- MnNi2Si (P42/mmc, no. 131): PBEsol (remark: not the ground state) heat of formation -0.30 eV per atom
- Ru5Rh (C2/m, no. 12), +2.4% biaxial strain in the (001) plane, other dimensions held: r²SCAN DOS within ~0.2 eV of EF 1.099 states/eV per atom, E_strain 36.05 meV per atom, average of the two in-plane principal stresses (tension taken as positive) 16.79 GPa
- Sb3B5N8 (Pmm2, no. 25): rev-vdW-DF2 theoretical band gap Eg 0.00 eV
- ordered InP0.5As0.5 (P-4m2, no. 115): SevenNet-l3i5 (machine-learned potential) ΔE (vs. P3m1 phase) -11.67 meV per atom
- PbSrTi2O6 (Fm-3m, no. 225), on the lattice of BaSrTi2O6: PBEsol theoretical lowest direct band-gap energy E_dir 1.894 eV
- ZrSSe (P3m1, no. 156): LDA atomic volume 22.3 Å³ per atom
- ordered Ga0.75In0.25As (Cm, no. 8): MACE-MPA-0 (machine-learned potential) atomic volume 25.3 Å³ per atom
- Ba2HfZrO6 (P4/mmm), on the lattice of Pb2HfZrO6: PBEsol theoretical band gap Eg 3.29 eV
- Na6Cl5I (Cmmm, no. 65): PET-OMat-S (machine-learned potential) heat of formation -1.83 eV per atom
- orthorhombic GeS (Pnma), +1% biaxial strain in the (100) plane: PBE0@PBE theoretical lowest direct band-gap energy E_dir 2.611 eV; vs lab value: unstrained GeS (Pnma): smallest direct gap = 1.6 eV (single crystal, room-temperature absorption)
- RuCu2Co3 (P3m1, no. 156): MACE-MPA-0 (machine-learned potential) heat of formation 0.11 eV per atom
- BaSiO3 (Amm2), -2% biaxial strain in the (001) plane: PBE theoretical lowest direct band-gap energy E_dir 3.792 eV
- matlockite-type SrFBr: rev-vdW-DF2 (remark: doubtful) hole effective mass (harmonic mean over directions) 1.171 m_e
- ordered Cd0.5Zn0.5Cl2, sheet: rev-vdW-DF2 EA 4.09 eV
- Ge2GaSbTe5 (R3m, no. 160): AM05 theoretical band gap Eg 0.00 eV
- CoPd (P3m1, no. 156): RPBE DOS within ~0.2 eV of EF 1.174 states/eV per atom, spin polarization ratio near the Fermi energy -66.76 %, highest spin moment of any atom 2.012 Bohr magnetons; vs lab value: CoPd (alloy, Fm-3m): ordered moment = 2 μB (for Co, neutron diffuse scattering)
- MoZrV2Si4 (Pmm2, no. 25): PBE (remark: doubtful: it includes the strain energy of another functional's geometry) heat of formation -0.29 eV per atom
- Mn4SeTe3 (P4mm), on the lattice of Fe4SeTe3: PBE+D3(BJ) magnetic moment 0.75 μ_B/atom
- Sn2ZrTiO6 (Pmm2), +3% uniaxial strain along [010]: r²SCAN theoretical lowest direct band-gap energy E_dir 1.854 eV
- Cs2Cd3N2S (P6/mmm, no. 191), on the lattice of Cs2Zn3N2S: LDA average distance from each atom to its closest neighbor 2.382 Å, Cd-site bond length averaged over the 2 nearest neighbours 1.775 Å
- B2NP (P-6m2, no. 187): LDA theoretical band gap Eg 0.34 eV
- CaMgHfGe2 (Cmmm, no. 65): MACE-MPA-0 (machine-learned potential) atomic volume 20.9 Å³ per atom
- HfMoO5 (Pm, no. 6), -3% uniaxial strain along [100]: PET-MAD-S 1.6+D3(BJ) (machine-learned potential) atomic volume 13.1 Å³ per atom
- YIn2N3 (Immm), +0.8% biaxial strain in the (001) plane: HSE06@PBE theoretical lowest direct band-gap energy E_dir 1.351 eV